Computed values

crystal & space group & system & method & remark & result & observed \\
\hline
Ti₃Cu intermetallic & No. 221 & +0.5% (110) biaxial strain & DFT (PBEsol) & - & mass per unit volume 5.710 g/cc; mean NN distance 2.749 angstrom; minimum first-shell coordination distance d_min of Ti 2.749 angstrom; longest Ti–X distance (X = first-shell neighbor) 2.784 angstrom & - \\
Zr₄Ir₄Si₃Ge & No. 6 & - & TM & - & calculated VBM–CBM gap 0.00 eV & - \\
rubidium magnesium hydride Rb₂MgH₄ & No. 139 & - & HSE06 hybrid DFT & - & calculated lowest direct band-gap energy E_dir 4.704 eV & - \\
W₄Al₃ intermetallic & No. 139 & - & TM & - & mean density of states in a window of roughly ±0.2 eV centred on EF 0.476 states/eV per atom & - \\
In₃GaP₂Sb₂ & No. 6 & - & vdW-DF & - & calculated VBM–CBM gap 0.00 eV & - \\
SnV2S5Te & P3m1 & on the lattice of SnMo2S5Te & r²SCAN+D3(BJ) & - & calculated VBM–CBM gap 0.00 eV & - \\
copper gallium aluminum telluride CuGa₄AlTe₈ & No. 111 & - & rVV10 & doubtful: the gap is so narrow that the bands may be inverted & directionally averaged hole effective mass (harmonic mean) 0.718 m0 & - \\
NbAs2 & C2/m & started as C2 & MACE-MPA-0 (machine-learned potential) & - & average volume per atom 18.1 A^3/atom & volume 18.01 Å³/atom (295 K, diffraction) \\